crystal; symmetry; case; theory; remark; result; measured
V3CoNi3Si5; R3m; -; GGA-PBEsol; -; net moment 0.06 μB/atom; -
Ga2TeSe; P-3m1; -; r²SCAN; doubtful; mean electron mass 0.14 m_e; -
Np2Rh2Al; P4/mbm; -; PBEsol+SOC; -; "density of states within about 0.2 eV of the Fermi level 2.188 states/eV per atom; largest spin moment on one atom 2.777 μB; largest orbital moment on one atom, in size 2.379 μB"; -
nitrosyl bromide; Pnma; -; evGW0@r2SCAN; -; calculated band gap 2.84 eV; -
Li2CuIn; F-43m; -; r²SCAN; -; "density of states within about 0.2 eV of the Fermi level 0.307 states/eV per atom; mean Fermi velocity 10.47 10⁵ m/s"; -
AmP; Fm-3m; -; GGA-PBEsol; doubtful; density of states within about 0.2 eV of the Fermi level 1.583 states/eV per atom; -
Sc5Ag4In; P4/mmm; +2.25% biaxial strain in the (001) plane, other dimensions held; vdW-DF3-opt1; -; "density of states within about 0.2 eV of the Fermi level 0.870 states/eV per atom; energy relative to the unstrained cell 11.45 meV/atom; mean in-plane stress, positive in tension 3.960 GPa"; -
Ruddlesden–Popper Li2SrNb2O7; I4/mmm; -; SCAN; -; volume 12.0 Å³/atom; volume 11.76 Å³/atom (diffraction)
orthorhombic dinickel silicide; -; -1.5% biaxial strain parallel to (100); r²SCAN; -; volume 10.6 Å³/atom; unstrained Ni2Si (Pnma): volume 10.92 Å³/atom (diffraction)
NaClF6; R-3; -; GGA-PBEsol; doubtful: two programs disagree under PBEsol; "refractive index at 193 nm 2.589; extinction coefficient at 193 nm 1.280"; -
bismuth monotelluride; F-43m; -; RPA@r2SCAN; -; energy relative to the rocksalt structure 367.5 meV/atom; -
In2B2Al3As7; R3m; -; LAK; -; volume 22.7 Å³/atom; -
BaScCuSe3; Cmcm; -; GGA-PBEsol; -; volume 23.3 Å³/atom; -
Cd4Sn2STe5; P3m1; -; TASK; -; calculated band gap 0.00 eV; -
BaSbTe2F; P21/c; on the lattice of BaSbSe2F; rVV10; -; density of states within about 0.4 eV of the Fermi level 0.280 states/eV per atom; -
FeCo2Sn; P4/mmm; -; r²SCAN; -; energy of formation -0.01 eV/atom; -